Calculated properties

When Cd substituting for Al in TaCo2Al (Fm-3m) (1 in 8) is calculated with DFT-PBEsol (remark: doubtful), the spin polarisation near the Fermi level is 6.75 %.
We ran BEEF-vdW on Sr2LaFe3O9 (P-3m1) and found that its density of states within about 0.4 eV of the Fermi level is 0.347 states/eV per atom, its spin polarisation near the Fermi level is -44.81 % and its largest spin moment on one atom is 2.906 μB. Experimentally, Sr2LaFe3O9 (P-3c1) has an ordered moment of 2.53 μB (for Fe, 5 K, neutron powder diffraction).
We ran rVV10 on the In_Pd defect (next to 4 Cu, 7 Pd and 3 Ti) in Cu4Pd7Ti (P-3m1, #164) (dopant: In, 14.3%) and found that its density of states within about 0.4 eV of the Fermi level is 0.600 states/eV per atom.
We ran DFT-PBEsol on Co substituting for Ge in rutile GeO2 (P42/mnm) (1 in 8) and found that its substitution energy is 2.72 eV.
We ran rVV10 on the Y_Nb defect in 1T-niobium diselenide (P-3m1, #164) (1 out of 9) and found that its substitution energy is -1.47 eV.
We ran DFT-HSE06 on the (10-11) facet of Sn4NiPd2 (R-3m, #166) (d_slab = 14.4 Å) (remark: doubtful: it includes the strain energy of another functional's geometry) and found that its surface energy is 0.83 J/m².
We ran DD-RSH-CAM on the S_O defect in GaBiO3 (R-3, #148) (1 out of 24) and found that its theoretical widest gap near the Fermi level is 4.764 eV and its theoretical gap between filled and empty levels is 4.764 eV.
We ran GLLB-SC on ScGa5N6 (C2/m, #12) and found that its hole mass (harmonic mean over directions) is 0.682 m_e.
When a neutral La vacancy (site 1 of 3) in La5YIn6 (C2/m) (24-atom cell) is calculated with DFT-r2SCAN, the largest shift of a host atom is 0.643 Å.
We ran r²SCAN+SOC on the (010) facet of AlZn2PdPt2Ti3 (Amm2, #38) (d_slab = 6.4 Å) and found that its density of states within about 0.2 eV of the Fermi level is 0.977 states/eV per atom.
When a nanosheet of VMoS3Se (Cm, #8) (2 monolayers) is calculated with r²SCAN+D3(BJ)+SOC (remark: doubtful), the work function is 6.11 eV.
When GaCd2CuSe4 (Pmn2_1, #31) is calculated with DFT-PBEsol, the formation energy is -0.49 eV per atom.
When the Se_O defect (2-fold site) in VCoO4 (Cmcm, #63) (1 out of 24) is calculated with GW (G0W0@HSE06), the theoretical widest gap near the Fermi level is 2.522 eV and the theoretical gap between filled and empty levels is 2.522 eV.
We ran SevenNet-l3i5 (machine-learned potential) on the (100) facet of V3SrO8 (C2/m, #12) (d_slab = 4.3 Å) and found that its surface energy is 1.24 J/m².
When the (11-20) facet of Zr2N2Te (P6_3/mmc, #194) (d_slab = 5.5 Å) is calculated with DFT-r2SCAN, the theoretical band gap is 1.01 eV.
We ran DFT-PBEsol on the As_Ge defect (site 1 of 3) in Ni2TiZrGe4 (P4mm, #99) (1 out of 16) and found that its substitution energy is -0.28 eV.
We ran r²SCAN+SOC on the (100) surface of Ta5Pt (C2/m) (4.8 Å film) and found that its work function is 3.65 eV.
When the neutral v_Hf defect in HfSe (P6_3/mmc, #194) (36-atom cell, Se-rich growth conditions) is calculated with MACE-MPA-0 (machine-learned potential), the formation energy is -1.79 eV.
We ran DFT-r2SCAN on the (100) facet of Ta2Ge (Pnma, #62) (d_slab = 13.6 Å) and found that its work function is 3.56 eV.
When β-cobalt pyroarsenate (C2/m, #12) is calculated with DFT-HSE06, the net magnetic moment is 0.55 μB per atom.
We ran DFT-PBEsol on Cr5Al8 (R3m) and found that its lattice constant a is 12.75 Å and its lattice constant c is 7.673 Å. When Cr5Al8 (R3m) is measured, a = 12.72, c = 7.93 Å (D8_10 type).
When the neutral Ti_Mo defect (site 3 of 3) in Mo3TiSe8 (Pmm2, #25) (48-site supercell, all Δμ = 0 relative to the elemental phases) is calculated with vdW-DF3-opt2 (remark: doubtful: it includes the strain energy of another functional's geometry), the formation energy is -0.50 eV.
When a neutral Co-on-Pd antisite in delafossite PdCoO2 (R-3m) (28-atom cell, from the pure elements) is calculated with DFT-HSE06 (remark: doubtful: it includes the strain energy of another functional's geometry), the formation energy is -0.79 eV.
When Hg3ZnS2Se2 (C2, #5) is calculated with Stillinger-Weber (force field), the transverse speed of sound in a polycrystal is 1.804 km/s and the elastic Debye temperature is 205.5 K.
When the (001) facet of AlCu2Ag (Pmmn, #59) (d_slab = 14.0 Å) is calculated with DFT-HSE06, the density of states within about 0.2 eV of the Fermi level is 0.224 states/eV per atom.
We ran DFT-r2SCAN on the neutral C_i defect in Co8WNbTa2 (P3m1, #156) (36-atom supercell) and found that its largest shift of a host atom is 0.471 Å.
When Hf4NiSi (P4/mcc) is calculated with SG4, the density of states within about 0.4 eV of the Fermi level is 0.945 states/eV per atom.
When a (010)-oriented film of AlAg2F5 (roughly 14 angstroms thick, using the ordered phase's crystallographic axes, outermost fluorine atoms replaced by chlorine) is calculated with DFT-PBEsol, the electron affinity is 6.04 eV.
When S substituting for Te (site 6 of 6) in Be2HgZn3Te6 (Cm) (1 in 18) is calculated with DFT-r2SCAN, the substitution energy is -0.55 eV.
When SnGaIr2Ba (P4/nmm, #129) is calculated with DFT-r2SCAN, the density of states within about 0.4 eV of the Fermi level is 0.443 states/eV per atom.
When a (010)-oriented film of InTi4 (t_film ≈ 8 Å, surface ∥ parent {001}_tet, Sn replacing the outermost In) is calculated with DFT-r2SCAN, the density of states within about 0.2 eV of the Fermi level is 0.858 states/eV per atom, the spin polarisation near the Fermi level is 31.41 % and the largest spin moment on one atom is 1.312 μB.
When the Pd_Si defect in K2NiF4-type dicalcium silicate (I4/mmm, #139) (1 out of 5) is calculated with DFT-r2SCAN, the substitution energy is 8.37 eV.